First-principles data

* ZnBe₂Te₃ (space group Imm2), temperature: 300: r2SCAN meta-GGA lattice thermal conductivity along c at 300 K by the Boltzmann equation in r2SCAN 19.53 W/(m K)
* wurtzite CdO, temperature: 300: r2SCAN meta-GGA lattice thermal conductivity along c at 300 K by the Boltzmann equation in r2SCAN 17.50 W/(m K)
* BiGeTe₃ (space group R3̄), temperature: 300: r2SCAN+D4 lattice thermal conductivity along c at 300 K by the Boltzmann equation in r2SCAN 0.72 W/(m K)
* Bi₃InS₆ (space group P2₁/m), temperature: 300: r2SCAN meta-GGA lattice thermal conductivity along c at 300 K by the Boltzmann equation in r2SCAN 0.48 W/(m K)
* ErBiO₃ (space group Pnma), temperature: 300: r2SCAN meta-GGA lattice thermal conductivity along c at 300 K by the Boltzmann equation in r2SCAN 5.16 W/(m K)
* Ca2HgCdSe4 (space group I-42m), temperature: 300: r2SCAN meta-GGA lattice thermal conductivity along c at 300 K by the Boltzmann equation in r2SCAN 0.68 W/(m K)
* chalcopyrite CdGeAs₂, temperature: 300: r2SCAN meta-GGA lattice thermal conductivity along c at 300 K by the Boltzmann equation in r2SCAN 7.37 W/(m K); vs experiment: thermal conductivity 4 W/(m K) (polycrystal, 300 K)
* MgZn₃Se₄ (space group I4̄2m): r2SCAN meta-GGA lattice thermal conductivity along c at 300 K by the Boltzmann equation in r2SCAN 12.84 W/(m K)
* ZnTe (space group F-43m), temperature: 300: r2SCAN+rVV10 lattice thermal conductivity along c at 300 K by the Boltzmann equation in r2SCAN 20.56 W/(m K), rise in the lattice thermal conductivity in r2SCAN with dispersion forces at 300 K with one isotope of each element 4.6 %; vs experiment: thermal conductivity 18 W/(m K) (300 K)
* MgCd₂Se₃ (space group Cmc2₁), temperature: 300: r2SCAN+rVV10 lattice thermal conductivity along c at 300 K by the Boltzmann equation in r2SCAN 4.08 W/(m K)
* GeSiO₄ (space group P3₁21), temperature: 300: r2SCAN meta-GGA lattice thermal conductivity along c at 300 K by the Boltzmann equation in r2SCAN 9.41 W/(m K)
* ZnGa₄Sb₄Te (space group R3m), temperature: 300, grain: 20: r2SCAN+rVV10 lattice thermal conductivity along c at 300 K by the Boltzmann equation in r2SCAN 15.39 W/(m K)
* NaDyO₂ (space group I4₁/amd), temperature: 300: r2SCAN meta-GGA lattice thermal conductivity along c at 300 K by the Boltzmann equation in r2SCAN 5.79 W/(m K)
* tetragonal ZrOS (space group P4/nmm), temperature: 300: r2SCAN+rVV10 lattice thermal conductivity along c at 300 K by the Boltzmann equation in r2SCAN 11.83 W/(m K)
* PbAu₃O₆ (space group R3̄), temperature: 300: r2SCAN meta-GGA lattice thermal conductivity along c at 300 K by the Boltzmann equation in r2SCAN 3.07 W/(m K)
* AgZn₂InTe₄ (space group I4̄), temperature: 300: r2SCAN+rVV10 lattice thermal conductivity along c at 300 K by the Boltzmann equation in r2SCAN 3.54 W/(m K)